Calculated properties

Compound; Symmetry; Case; measured; Method; Remark; V/N [Å^3/atom]
SnGeBi4S8; C2/m, #12; -; -; vdW-DF-C09; -; 24.4
cubic Ag2O; Pn-3m; -; volume 17.50 Å³/atom (diffraction); PET-OMat-S (machine-learned potential); -; 18.6
tantala; C2/m, #12; under uniaxial strain of -0.8% in the [010] direction; unstrained Ta2O5 (Pmmm): volume 12.73 Å³/atom (diffraction); PBEsol; -; 18.1
copper iodide; P4/nmm, #129; under uniaxial strain of +1% in the [110] direction; unstrained CuI (F-43m): volume 27.74 Å³/atom (diffraction); LDA; -; 24.5
GeHf5N8; I-4, #82; -2.25% biaxial strain parallel to (001); -; PET-OMat-S (machine-learned potential); -; 14.7
phosphorus(V) fluoride; P63/mmc, #194; -; -; r2SCAN+D3(BJ); doubtful; 12.4
NbW2MoSe8; Imm2; +0.75% biaxial strain in the (010) plane; -; GFN1-xTB (tight binding); -; 18.9
ScInN2; Pna21; -; -; PBE; -; 15.3